Computed values

* stannite Cu2HgSnTe4: DFT-PBEsol mean atomic volume 29.5 Å3/atom
* AgGaTeS [Cc]: r²SCAN with spin-orbit coupling conduction-band-edge spin splitting calculated with r²SCAN 10 meV, r²SCAN linear spin-splitting constant α_CBM 0.53 eV Å, Rashba contribution to the spin texture at the conduction band edge (r2SCAN) 93 %, uniaxial spin fraction at the CB edge (r2SCAN) 71 %, overall uniaxial spin fraction at the conduction band minimum in r²SCAN 71 %, valley splitting energy at the top of the valence band with the r2SCAN meta-GGA 0.000 meV
* Mg2ScO3 [#71]: DFT (r2SCAN) volumetric mass density 3.89 g/cm^3, signed distance to the hull of all other phases (positive above) 222 meV atom⁻¹, atomisation energy per atom 5.53 eV atom⁻¹, DOS at EF 0.18 per eV per atom
* Ga2GeO5 [#2]: DFT (r2SCAN) shear modulus G 85 GPa, Young's modulus E 217 GPa
* Sr3Sn2Se7 [#14]: r²SCAN+rVV10 bulk elastic modulus 30 GPa
* Si6O11(C4H10N2)(OH)2(100) surface [#15]: DFT (r2SCAN) (remark: may be polar) surface formation energy 1.53 J m-2
* hexagonal C40 TiSi2(11-20) surface: DFT-PBEsol E_vac − EF 3.85 eV [expt.: TiSi2 (Fddd): work function 4 eV]
* Ir3Ge7-type Mo3Sb7(100) surface: DFT (r2SCAN) surface formation energy 0.89 J m-2
* SmCo9Si2 [I41/amd]: DFT (r2SCAN) mean atomic volume 12.4 Å3/atom [expt.: volume 12.49 Å³/atom (diffraction)]
* columbite MgNb2O6(011) surface: DFT (r2SCAN) (remark: perhaps lowered by a distortion) surface formation energy 1.11 J m-2
* CdAlAsTe [#160]: DD-r²SCANH with spin-orbit coupling lowest direct band-to-band transition energy minus band gap in DD-r2SCANH 0.00 eV
* RuGa2 [#70]: hybrid DFT (HSE06) calculated minimum vertical gap between the valence and conduction bands 1.52 eV, calculated SOC-corrected band gap 0.59 eV [expt.: band gap 0.42 eV]